Calculated properties

GaAlN2 (P3m1) was studied in DFT-PBEsol, where its lattice constant a equals 3.147 Å, its lattice constant c equals 10.18 Å, its density equals 4.744 g/cm³ and its mean distance to the nearest neighbour equals 1.911 Å. InGaO3 (R3c) (+3.6% shear strain between [1-100] and [11-20]) was studied in DFT-PBEsol (remark: doubtful), where its hole mass (harmonic mean over directions) equals 1.454 m_e. Ga3AlN4 (P3m1) (+1% biaxial strain in the (0001) plane) was studied in PET-MAD-S 1.6 (machine-learned potential) (remark: without LO-TO splitting), where its highest zone-center phonon equals 760 cm⁻¹. Ge3N2P2 (Pm) was studied in SevenNet-0 (machine-learned potential), where its formation energy equals 0.10 eV per atom. Within LAK, TiO2 (titanium dioxide) (P42/nmc) is found to have a theoretical band gap of 3.04 eV. When TiO2 (anatase, I41/amd) is measured, the band gap is 3.2 eV. HfZrO4 (HZO) (Pc) (-1.6% uniaxial strain along [001]) was studied in GLLB-SC, where its theoretical smallest direct gap equals 7.332 eV. V4Al2CO (P-3m1) was studied in DFT-PBEsol, where its density equals 5.184 g/cm³, its mean distance to the nearest neighbour equals 2.188 Å, its lattice constant a equals 2.800 Å, its lattice constant c equals 13.48 Å and its mean distance from the V site to its 3 nearest neighbours equals 2.027 Å. Within DFT-r2SCAN, La2ScAlO6 (P4/mmm) (at 2 GPa) is found to have a hole mass (harmonic mean over directions) of 0.763 m_e. Within DFT (LDA), PbSiBi2 (R3m) is found to have a density of states within about 0.2 eV of the Fermi level of 0.421 states/eV per atom. Cs2CuGaCl6 (P-3m1) was studied in DFT-PBEsol, where its formation energy equals -1.42 eV per atom. Within CHGNet 0.3.0 (machine-learned potential), LaFeLu2O6 (Amm2) (remark: without LO-TO splitting) is found to have a highest zone-center phonon of 563 cm⁻¹. NaSbO2 (sodium antimonite) (P4mm) (+2% biaxial strain in the (110) plane) was studied in DFT-PBEsol (remark: doubtful), where its mean electronic relative permittivity equals 6.756 and its long-wavelength refractive index (mean over directions) equals 2.599.